Calculated properties

monoclinic (C₄H₇N)₂(Br₂) [C2/m, no. 12] by r2SCAN+D4 → volume per atom 11 A^3/atom
triclinic VFe₂S₄ [P1̄, no. 2] by r²SCAN → volume per atom 17 A^3/atom
Ca2Y3Ni3Si7 [Amm2] by r²SCAN → volume per atom 19 A^3/atom
MoP3S2 [P-3m1] by r2SCAN+rVV10 → volume per atom 20 A^3/atom
Cs2CoPdF6 [R-3m] by r2SCAN+U → volume per atom 17 A^3/atom
tetragonal barium molybdate(VI) by r²SCAN → volume per atom 17 A^3/atom; vs experiment: volume 16.67 Å³/atom (298 K, diffraction)
trigonal ZnCuNaS₂ [P3m1, no. 156] by r²SCAN → volume per atom 18 A^3/atom
tetragonal RuFeSbO₆ [P4₂nm, no. 102] by r2SCAN+U → volume per atom 11 A^3/atom
tetragonal Ba₂SbO₄ [I4/mmm, no. 139] by r2SCAN+rVV10 → volume per atom 17 A^3/atom
Ti2Sb [I4/mmm] by r²SCAN → volume per atom 19 A^3/atom
LiAg2VO4 [Pc] by r²SCAN → volume per atom 13 A^3/atom
cubic Mg₃Cu₂S₄ [P4̄3m, no. 215] by r²SCAN → volume per atom 20 A^3/atom
cubic Ru₂LiO₄ [Fd3̄m, no. 227] by r²SCAN → volume per atom 11 A^3/atom
tetragonal OsCaRbO₄ [P4/nmm, no. 129] by r²SCAN → volume per atom 14 A^3/atom
SrLuNi3Si5 [Ima2] by PBE → volume per atom 16 A^3/atom
tetragonal sodium tetrafluoridobromate(III) [I4/mcm, no. 140] by r²SCAN → volume per atom 14 A^3/atom